{"compound": "YIr₃GaSi", "space_group": "#51", "method": "r2SCAN", "density [g/cm³]": 12.76, "cohesive energy [eV/atom]": 6.35, "states at Fermi level [per eV per atom]": 0.383}
{"compound": "sodium metatantalate (NaTaO₃)", "space_group": "#161", "method": "PBEsol", "calculated least direct gap [eV]": 2.82, "experimental value": "NaTaO3 (orthorhombic perovskite, Pnma): band gap 4.0 eV"}
{"compound": "RbLiWO4", "space_group": "P31c", "method": "r2SCAN", "calculated band gap [eV]": 5.3}
{"compound": "AgScS₂", "space_group": "#62", "method": "r2SCAN", "magnetic moment [μB per atom]": 0.0}
{"compound": "NaAuSe", "space_group": "Pmma", "method": "r2SCAN", "magnetic moment [μB per atom]": 0.0}
{"compound": "β-KBiSe₂", "method": "HSE06", "calculated band gap [eV]": 1.8, "experimental value": "optical gap 1.09 eV (at room temperature, by diffuse reflectance, on a powder)"}
{"compound": "plumbous bromide (PbBr₂)", "space_group": "#225", "method": "HSE06", "calculated least direct gap [eV]": 3.91, "experimental value": "PbBr2 (Pnma): optical gap 3.93 eV (8 K, two-photon excitation spectroscopy)"}
{"compound": "Ga₄AlN₅", "space_group": "#44", "method": "a calculation of effective masses (r2SCAN on HSE06's structure, without spin-orbit coupling)", "mean hole mass in r2SCAN [mₑ]": 0.85, "density-of-states mass of the electrons [mₑ]": 0.21, "electron mass in the lightest direction [mₑ]": 0.21, "electron mass in the heaviest direction [mₑ]": 0.22, "electrons' distance to the next band at their edge [eV]": 2.39, "density-of-states mass of the holes [mₑ]": 2.31}
{"compound": "Pb₂(BF₄)F₃", "space_group": "#157", "method": "r2SCAN, static, by perturbation theory", "powder's static d [pm/V]": 1.31, "static d for like polarisations in the best direction [pm/V]": 1.85}
{"compound": "CsVTeO₆", "space_group": "#76", "method": "r2SCAN", "density [g/cm³]": 5.28, "energy above competing phases [meV/atom]": 21, "cohesive energy [eV/atom]": 4.61}
{"compound": "lutetium orthoniobate (LuNbO₄)", "space_group": "#13", "method": "r2SCAN", "static dielectric constant": 18, "experimental value": "LuNbO4 (C2/c): static permittivity 17.4 (ceramic, microwave frequency (GHz))"}
{"compound": "Fe₂OF₃", "space_group": "#38", "method": "r2SCAN+U", "formation energy [eV per atom]": -2.3}
{"compound": "AlTi4N3", "space_group": "P63/mmc", "method": "PBEsol", "volume [Å³ per atom]": 11, "experimental value": "volume 11.33 Å³/atom (diffraction)"}
{"compound": "LiCaSb", "space_group": "#62", "method": "r2SCAN, of the electrons alone, at long wavelengths", "birefringence": 0.042, "refractive index": 3.010}
{"compound": "NaTmTl₂", "space_group": "#123", "method": "r2SCAN", "density [g/cm³]": 9.74, "states at Fermi level [per eV per atom]": 0.508}
{"compound": "SiCl2", "space_group": "Pnma", "method": "r2SCAN+rVV10", "density [g/cm³]": 2.02, "energy above competing phases [meV/atom]": 75, "cohesive energy [eV/atom]": 3.66}
{"compound": "La₄Th", "space_group": "#139", "method": "r2SCAN+rVV10", "volume [Å³ per atom]": 35}
{"compound": "Ca₅SnSb₂", "space_group": "#140", "method": "r2SCAN+rVV10", "density [g/cm³]": 3.91, "energy above competing phases [meV/atom]": 25, "cohesive energy [eV/atom]": 3.55, "states at Fermi level [per eV per atom]": 0.21}
{"compound": "cadmium polonide (CdPo)", "space_group": "#136", "method": "r2SCAN", "magnetic moment [μB per atom]": 0.0}
{"compound": "KI", "space_group": "Pm-3m", "method": "r2SCAN+rVV10", "calculated least direct gap [eV]": 4.34, "experimental value": "KI (rocksalt, Fm-3m): band gap 6.0 eV"}
{"compound": "LiPtAl2", "space_group": "Fm-3m", "method": "r2SCAN", "mean ε2 of the transitions between bands from 800 to 2500 nm": 11.7, "mean absorption of a small sphere in water from 700 to 1350 nm [μm² per μm³]": 2.3, "mean absorption of a small sphere in water from 400 to 700 nm [μm² per μm³]": 28.7}
{"compound": "Sr2TaReO6", "space_group": "Fm-3m", "method": "r2SCAN", "largest atomic moment [μB]": 1.04, "magnetisation [T]": 0.18, "size of the spin polarisation at Fermi level [%]": 100, "lead of parallel spins over the best other order [meV per magnetic atom]": 118}
{"compound": "Tl₂BiF₇", "space_group": "#8", "method": "r2SCAN", "density [g/cm³]": 7.35, "energy above competing phases [meV/atom]": 13, "cohesive energy [eV/atom]": 3.50}
{"compound": "Hg3GeF6", "space_group": "P2/m", "method": "an independent-particle absorption spectrum (r2SCAN, shifted to HSE06's gap)", "remark": "by direct transitions alone, 0.49 eV above the indirect gap", "photon energy at which absorption reaches 1 per μm [eV]": 1.79}